Computed values

compound & space group & case & functional & remark & result & experiment \\
\hline
La$_2$Ni$_3$ZnSb$_4$ & No. 115 & under uniaxial strain of -1% in the [110] direction & OFR2 & doubtful: the average over energy may be far from the value at the Fermi level itself, and can even change the other way & D(E) averaged from about 0.2 eV below to about 0.2 eV above E$_F$ 0.389 states/eV per atom & - \\
Mo$_3$Rh$_4$Ni & No. 35 & - & PBEsol & - & V/N 13.9 A^3/atom & - \\
HfZr2TiO8 & I4/mmm & - & HSE06 & - & strong-absorption onset (α = 10 μm⁻¹) 3.966 eV; power reflection coefficient at 589 nm 16.73 %; n(589 nm) 2.384; k at 589 nm 0.000; n(193 nm) 2.783; k at 193 nm 1.191 & - \\
GeCl$_2$F & No. 139 & - & AM05 & - & V/N 24.8 A^3/atom & - \\
Hf2AgAs4 & P-4m2 & - & PET-MAD-S 1.6 (machine-learned potential) & - & frequency of the lowest Γ-point optical mode (negative values denote imaginary frequencies) 42.72 1/cm & - \\
TaWMo$_2$S$_8$ & No. 8 & ε$_{biax}$ = -2.4% in the (100) plane & r2SCAN+D3(BJ) & - & calculated band gap 0.00 eV & - \\
RbHg2GaTe4 & I222 & on the lattice of RbHg2InTe4 & vdW-DF-cx & doubtful & hole effective mass (harmonic mean over directions) 1.411 mₑ & - \\
MgZn$_5$Se$_6$ & No. 189 & - & SG4 & without LO-TO splitting & highest optical phonon frequency at Γ 303 1/cm & - \\
Pb$_3$CdSeTe$_3$ & No. 8 & - & GLLB-SC & - & hole effective mass (harmonic mean over directions) 0.308 mₑ & - \\
SrIr$_2$P$_2$ & No. 139 & under uniaxial strain of -3% in the [110] direction & SG4 & - & V/N 17.9 A^3/atom & - \\
Fe$_2$Pt$_3$Ni$_7$ & No. 12 & - & r2SCAN & - & compression modulus 218 GPa & - \\
Ti$_4$MnSe$_8$ & No. 166 & - & HSE06 & - & net magnetization 0.38 μB/atom & - \\
Cd$_5$Zn$_2$Se$_2$Te$_5$ & No. 160 & under uniaxial strain of +2.4% in the [0001] direction & r2SCAN & - & mean lateral strain ε$_{lat}$ -0.698 % & - \\
CH4N2O & P21212 & at 2 GPa & HSE06+D3(BJ) & - & calculated band gap 7.23 eV & - \\
C$_8$H$_8$OS$_2$ & No. 2 & - & rVV10 & - & V/N 10.2 A^3/atom & volume = 10.56 Å³/atom (123 K, diffraction) \\
LaNi$_2$Al$_2$ & No. 129 & keeping the LaPd$_2$Al$_2$ lattice & MS0 & - & calculated band gap 0.00 eV & - \\
Zn$_3$Pb$_2$S$_4$Se & No. 119 & - & r2SCAN & - & calculated band gap 0.23 eV & - \\
Mn2VGa3 & P4/mmm & - & PBEsol & - & ΔE$_f$ -0.18 eV/atom & - \\
Cd$_4$Mg$_3$S$_2$Se$_5$ & No. 160 & - & SevenNet-l3i5+D3(BJ) (machine-learned potential) & - & V/N 20.8 A^3/atom & - \\
ZrGaNi6 & P4/mmm & - & HISS & - & calculated band gap 0.00 eV & - \\
CrAsSiO & Pmmn & spins up-up-down-down & r2SCAN & - & net magnetization 0.00 μB/atom & - \\
CoPt$_5$Zn$_4$ & No. 123 & ε$_{biax}$ = +0.5% in the (001) plane & r2SCAN & - & length of lattice vector a 2.833 Å; lattice parameter c 17.51 Å; crystallographic density D$_x$ 15.31 g/cm^3; mean nearest-neighbour distance 2.657 Å; minimum first-shell coordination distance d$_{min}$ of Pt 2.641 Å; maximum first-shell bond length around platinum 2.833 Å & - \\
Ga$_2$AlB$_2$N$_5$ & No. 44 & - & PBEsol & - & median of the optical transition energies 8.871 eV & - \\
Si7C5Ge2 & R3m & at 2 GPa & r2SCAN & - & calculated band gap 0.00 eV & - \\
Ge5SSe4 & I4/m & - & PET-OMat-S (machine-learned potential) & - & frequency of the lowest Γ-point optical mode (negative values denote imaginary frequencies) -124.5 1/cm & - \\
LiRhNiGa & No. 216 & - & LDA & - & D(E) averaged from about 0.2 eV below to about 0.2 eV above E$_F$ 0.333 states/eV per atom; average v$_F$ 5.996 10⁵ m/s; arithmetic mean of the Voigt and Reuss shear moduli 76.01 GPa; VRH-averaged elastic modulus E 198.6 GPa; elastic stiffness c11 240.0 GPa; elastic stiffness c12 136.4 GPa & - \\
TiPt$_2$S$_3$Se$_3$ & No. 156 & ε$_{biax}$ = -1.6% in the (0001) plane & SOGGA & - & calculated band gap 0.00 eV & - \\
chalcopyrite AgAlSe$_2$ & - & under uniaxial strain of +1.6% in the [110] direction & PBEsol & - & strong-absorption onset (α = 10 μm⁻¹) 2.653 eV; power reflection coefficient at 589 nm 26.24 %; n(589 nm) 3.083; k at 589 nm 0.220; n(193 nm) 2.015; k at 193 nm 2.047 & unstrained AgAlSe2 (chalcopyrite, I-42d): refractive index = 2.47 \\
LiAg$_2$MoO$_3$F$_3$ & No. 146 & - & PBEsol+DMFT & - & maximum long-time d-shell magnetic moment in the paramagnetic phase 0.047 μ_B; maximum short-time (τ = 0) d-shell moment 1.541 μ_B & - \\
Sc4AuAg2Al & R-3m & - & LDA & - & D(E) averaged from about 0.2 eV below to about 0.2 eV above E$_F$ 0.901 states/eV per atom & - \\
HgAs$_2$ & No. 33 & - & PBEsol & - & calculated smallest direct gap 0.329 eV & - \\
Pd$_2$Co$_8$Ni & No. 12 & - & PBEsol & - & D(E) averaged from about 0.4 eV below to about 0.4 eV above E$_F$ 1.046 states/eV per atom; spin polarization ratio near the Fermi energy -64.84 %; maximum spin magnetic moment on a single atom 1.772 μ_B & - \\